[PET-MAD-S 1.6 (machine-learned potential)] Ti5In intermetallic (Cmmm): volume per atom = 17.9 Å³ per atom
[r2SCAN+rVV10] LaNiAl4Ge2 (R-3m): volume per atom = 19.3 Å³ per atom
[HSE06] cesium potassium gold carbide (Cs2KAu3C6) (C2/m): volume per atom = 28.6 Å³ per atom
[r2SCAN] yttrium indium nitride (YIn2N3) (Immm): volume per atom = 13.4 Å³ per atom
[r2SCAN] Ir6Rh6Ti3Al intermetallic (Fmm2): volume per atom = 14.1 Å³ per atom
[PBEsol] NbRh intermetallic (P2/m): volume per atom = 15.3 Å³ per atom [measured: NbRh (P4/mmm): volume = 15.38 Å³/atom (diffraction)]
[PBEsol] ordered Ga2S2Te0.25Se0.75 (Pmm2): volume per atom = 24.9 Å³ per atom
[PBEsol] Fe5Co3 intermetallic (Im-3m): volume per atom = 11.0 Å³ per atom
[r2SCAN+SOC] indium tin antimonide (InSnSb) (R3m): volume per atom = 29.8 Å³ per atom
[r2SCAN] ScFeRuCP (Cmc21): volume per atom = 12.7 Å³ per atom
[PBEsol] gallium aluminum arsenide (Ga2AlAs3) (C2): volume per atom = 23.0 Å³ per atom
[PET-OMat-S (machine-learned potential)] Li2EuGeS4 (I-42m): volume per atom = 20.8 Å³ per atom
[PET-OMat-S (machine-learned potential)] CuAl2PSe2 (F222): volume per atom = 21.7 Å³ per atom
[PBEsol] ordered BaAs1.5P1.5 (Cm): volume per atom = 25.5 Å³ per atom
[r2SCAN] Sn5SiGe8 (Cm): volume per atom = 26.7 Å³ per atom
[HSE06] K4HClBr2 (P2/m): volume per atom = 32.7 Å³ per atom
[SevenNet-0 (machine-learned potential)] CeMn2Si2 (I4/mmm): volume per atom = 16.2 Å³ per atom
[r2SCAN+D4] AgCu8 intermetallic (R-3): volume per atom = 12.0 Å³ per atom
[r2SCAN+rVV10] Rb2Co2NiS4 (Fmmm): volume per atom = 21.5 Å³ per atom
[SevenNet-0 (machine-learned potential)] iron bismuth tin oxide (FeBi2SnO6) (P21/c): volume per atom = 13.4 Å³ per atom
[SevenNet-l3i5+D3(BJ) (machine-learned potential)] magnesium beryllium selenide (MgBeSe2) (I-42d): volume per atom = 20.9 Å³ per atom
[optB88-vdW] hafnium tin telluride (HfSnTe2) (P4mm): volume per atom = 26.9 Å³ per atom
[r2SCAN+SOC] ZrB12 (Fm-3m): volume per atom = 7.8 Å³ per atom [measured: volume = 7.81 Å³/atom (140 K, diffraction)]
[r2SCAN] AgPS (Pnma): volume per atom = 20.8 Å³ per atom
[r2SCAN] Fe4P2O11 (P-1) (remark: not the ground state): volume per atom = 10.7 Å³ per atom
[BEEF-vdW] Na3Ba3SbBi2 (P-62m): volume per atom = 37.8 Å³ per atom
[PBEsol] Fe3CoNi3 intermetallic (R3m): volume per atom = 10.7 Å³ per atom
[PET-OMAD-S (machine-learned potential)] barium palladium indium germanide (BaPd2InGe) (P4/nmm): volume per atom = 21.9 Å³ per atom
[PET-OMAD-S (machine-learned potential)] ordered Ba0.8Sr0.2Zn (P4/mmm): volume per atom = 31.1 Å³ per atom
[PBEsol] ordered CuAl0.25Ga0.75Te2 (C2): volume per atom = 26.8 Å³ per atom
[SevenNet-l3i5+D3(BJ) (machine-learned potential)] ordered Sn1.5Si1.5N4 (Imm2): volume per atom = 10.9 Å³ per atom
[HSE06] Ti3VMo4Pd4 intermetallic (I4mm): volume per atom = 15.1 Å³ per atom